Calculated properties

We ran PBEsol on MnCu4Se4 [No. 121] and found that its net magnetic moment is 0.3 μB/atom.
We ran r2SCAN on PdSrSi3(100) surface [No. 107] (d_slab = 6.4 Å) (remark: doubtful) and found that its density of states within about 0.2 eV of the Fermi level is 0.397 states/eV per atom.
We ran PBEsol on Cd_Pt in CuAu-type PtNi (25% Cd-doped) and found that its lattice constant a is 2.714 Å, its lattice constant c is 3.560 Å, its mean distance from the doped site to its 12 nearest neighbours is 2.650 Å and its change in volume per atom is 2.237 %.
We ran PBEsol on NiMn3(10-10) surface [No. 194] (d_slab = 8.5 Å) and found that its work function is 4.9 eV.
We ran rigid-ion Morse (force field) on TiO2 [No. 194] and found that its volume is 23 Å³/atom. Experiment gives TiO2 (P42/mnm) a volume of 10.41 Å³/atom (diffraction).
We ran v2-sregTM on Ga3NPSb [No. 156] and found that its calculated band gap is 0.0 eV.
When V_Ba× (site 1 of 2) in WSc2Ba3O9 [No. 164] (periodic cell with 30 atoms) is calculated with PBEsol, the net spin moment of the cell is 2 μB and the largest spin moment on one atom is 0.349 μB.
We ran HSE06 on Al5PAsSb3(010) surface [No. 44] (d_slab = 6.3 Å) and found that its electron affinity is 4.9 eV.
When Sn2Rh2Sr(100) surface [No. 129] (d_slab = 6.8 Å) is calculated with r2SCAN, the mean distance to the nearest neighbour is 2.726 Å, the distance between the film's outermost nuclei is 4.777 Å and the shortest distance between two atoms is 2.525 Å.
When V_Pt× in PtMg2BaSi [No. 107] (relative to the pure elements, supercell of 25 atoms) is calculated with mBEEF (remark: doubtful: it includes the strain energy of another functional's geometry), the formation energy is 2.3 eV.
We ran PBEsol on YbCs2Cl4(100) surface [No. 139] (d_slab = 10.6 Å) and found that its electron affinity is 1.4 eV.
When Ag10Pd7Cu [No. 8] (middle one of the dopant pairs) is calculated with HSE06 (remark: doubtful: it includes the strain energy of another functional's geometry), the interaction energy of the pair (negative for attraction) is 0.093 eV.
We ran HSE06 on In substituting for Bi in Ba2BiTaO6 [R-3] (1 in 4) (remark: doubtful: it includes the strain energy of another functional's geometry) and found that its substitution energy is -1.6 eV.
We ran PBEsol+DMFT on Mn substituting for In in zinc-blende InAs [F-43m] (25% Mn) and found that its largest lasting moment of a d shell in the paramagnet is 4.425 μB and its largest instantaneous moment of a d shell is 4.504 μB.
We ran LDA (VWN) on Sc6P3Sb2Bi [C2/m] and found that its calculated band gap is 0.0 eV.
We ran HSE06 on Al3GaP2As2(11-20) surface [No. 156] (d_slab = 9.8 Å) and found that its surface energy is 0.8 J/m2.
We ran r2SCAN on Cs3La3Te5S [Cm] and found that its formation energy is -1.8 eV/atom.
We ran PBEsol on the (11-20) surface of FrK2H3 [P-3m1] (8.3 Å film) and found that its ionization energy is 3.2 eV.
We ran OFR2 on Mg2CoWO6 [R3] and found that its largest spin moment on one atom is 2.577 μB.
We ran r2SCAN on SnSi2Ge3(110) surface [No. 12] (H-terminated 7.9 Å slab) and found that its surface energy relative to the bulk and H2 molecules is 0.237 J/m².
We ran PBEsol on MoZrTi2C4 [No. 160] and found that its bulk modulus is 280 GPa.
We ran vdW-DF3-opt1 on CuPdSr2As4 [No. 38] (remark: doubtful: it includes the strain energy of another functional's geometry) and found that its formation energy is -0.7 eV/atom.
When AuPdSrAs2(100) surface [No. 129] (d_slab = 4.5 Å) is calculated with r2SCAN (remark: doubtful), the density of states within about 0.2 eV of the Fermi level is 0.353 states/eV per atom.
When Na2BeGeCl6 [R3] is calculated with PBEsol, the shear modulus (Hill average) is 6.37 GPa, the Young's modulus (Hill average) is 16.84 GPa, the elastic constant C11 is 28.48 GPa, the elastic constant C12 is 13.14 GPa, the elastic constant C13 is 11.19 GPa and the elastic constant C33 is 17.91 GPa.